Computed values

compound, space group, system, theory, remark, result, experiment
NbTi3C4, Pmmm, -, PBEsol, -, longest distance from Ti to its first shell of neighbours 2.184 Å, -
HfSn3O8, Immm, -, HSE06, -, calculated band gap 3.15 eV, -
TiCo, P-6m2, -, AM05, -, volume 13.0 Å³ per atom, -
Ag5InSnSb, Pmm2, -, LDA, -, calculated band gap 0.00 eV, -
Pb3CdTe4, P4/mmm, -, MACE-MPA-0 (machine-learned potential), -, energy relative to the Imma order 4.740 meV/atom, -
RhPtPb4, Cmme, +2% uniaxial strain along [100], PBE, -, longest distance from Pt to its first shell of neighbours 3.045 Å; mean transverse strain -0.677 %, -
defect chalcopyrite cadmium indium telluride, -, -0.8% uniaxial strain along [001], PBE, -, volume 37.2 Å³ per atom, unstrained CdIn2Te4 (I-4): volume = 34.10 Å³/atom (diffraction)
Co3Cu3Sn2, Amm2, -, PBEsol, -, longest distance from Sn to its first shell of neighbours 2.696 Å, -
Nb8C5N, Cmmm, -1% biaxial strain in the (010) plane, PET-OMat-S (machine-learned potential), -, volume 12.5 Å³ per atom, -
TiZrCN, P4/mmm, +1.5% uniaxial strain along [100], r2SCAN, -, lattice constant c 4.425 Å; density 5.963 g/cm³; mean distance to the nearest neighbour 2.212 Å; shortest distance from N to its first shell of neighbours 2.212 Å; longest distance from N to its first shell of neighbours 2.280 Å; mean transverse strain -0.300 %, -
EuZnSi, Immm, -, PBEsol, -, density of states within about 0.2 eV of the Fermi level 1.703 states/eV per atom; spin polarisation near the Fermi level 89.97 %; largest spin moment on one atom 6.499 μB, -
HfZrS3Se, P3m1, +3.6% biaxial strain in the (0001) plane, MACE-MPA-0+D3(BJ) (machine-learned potential), without LO-TO splitting, highest zone-center phonon 301 cm⁻¹, -